Simulation summary

LDA run on Ag3Sn in P63/mmc (remark: doubtful: it includes the strain energy of another functional's geometry) finished: formation energy from the elements = 0.0 eV per atom; vs experiment: Ag3Sn (Pmmn): formation enthalpy -18.8 kJ/mol (extrapolated from measurements at 327 to 427 K, at 298 K, by electromotive force measurements)
HSE06 run on Rh4Cu6NiRu in P-1 (remark: doubtful: it includes the strain energy of another functional's geometry) finished: formation energy from the elements = 0.1 eV per atom
BEEF-vdW run on CaAuBi in P63/mmc finished: formation energy from the elements = -0.6 eV per atom
LAK run on Ru3Ga in Fm-3m (remark: doubtful: it includes the strain energy of another functional's geometry) finished: formation energy from the elements = -0.1 eV per atom
PBEsol run on MgZnSSe in R3m finished: formation energy from the elements = -1.0 eV per atom
PET-OMat-S (machine-learned potential) run on ZrNi2Sb2 in I4/mmm finished: formation energy from the elements = -0.2 eV per atom
WC run on YScCu2O2Se2 in P4mm (remark: doubtful: it includes the strain energy of another functional's geometry) finished: formation energy from the elements = -2.0 eV per atom
HSE06 run on Rb2KHg3Bi2 in R-3m (remark: doubtful: it includes the strain energy of another functional's geometry) finished: formation energy from the elements = -0.1 eV per atom
LAK run on Ga2AlSbSe3 in Cm (remark: doubtful: it includes the strain energy of another functional's geometry) finished: formation energy from the elements = -0.6 eV per atom
HSE06 run on Ta3W2 in C2/m finished: formation energy from the elements = -0.1 eV per atom
SevenNet-l3i5 (machine-learned potential) run on Cu3Se2 in R32 finished: formation energy from the elements = -0.1 eV per atom; vs experiment: Cu3Se2 (P-421m): formation enthalpy -96.8 kJ/mol (298.15 K, mean of direct synthesis calorimetry and electrochemical cell results)
SCAN+rVV10 run on plattnerite (PbO2) finished: formation energy from the elements = -1.0 eV per atom; vs experiment: formation enthalpy -274 kJ/mol (298 K)